Q: What does TASK give for ZrTiO4 (P-421m) (+2% uniaxial strain along [001], other dimensions held)?
A: The theoretical VBM–CBM gap is 3.1 eV.
Experiment gives unstrained ZrTiO4 (alloy, Pbcn) a band gap of 3.65 eV (diffuse reflectance at room temperature).

Task: estimate the HSE06 result for ordered YP₀.₈Sb₀.₂ (R3̄m) ((101̄0)-plane biaxial strain: -4.5%).
Answer: mean density of states in a window of roughly ±0.2 eV centred on E_F 0.122 states/eV per atom

Q: What does HSE06+BSE give for CS₂ (P4₂/mnm)?
A: The binding energy of the lowest zero-momentum exciton is 2.196 eV and the E_X (lowest bright state) is 3.068 eV.

Q: What does HSE06 give for Zn₆STe₅ (P3m1) ((101̄0)-plane biaxial strain: +3%)?
A: The theoretical direct band gap is 1.185 eV, the elastic strain energy is 14.01 meV atom⁻¹ and the average in-plane normal stress (+ tensile, − compressive) is 2.668 GPa.

Q: What does PBEsol give for Hf₃Zr₂WN₆ (P3m1)?
A: The cell volume per atom is 11 Å³ per atom.

Task: estimate the HSE06 result for La₂NTeF (C2/m) (same cell size and shape as La₂NSeF).
Answer: theoretical VBM–CBM gap 2.4 eV

Q: What does GLLB-SC give for C4H5N3Se (P-1)?
A: The theoretical VBM–CBM gap is 5.3 eV.

Q: What does vdW-DF-cx give for AuBGeS₄ (I4̄)?
A: The directional harmonic mean hole mass ⟨1/m_h*⟩⁻¹ is 1.153 m0.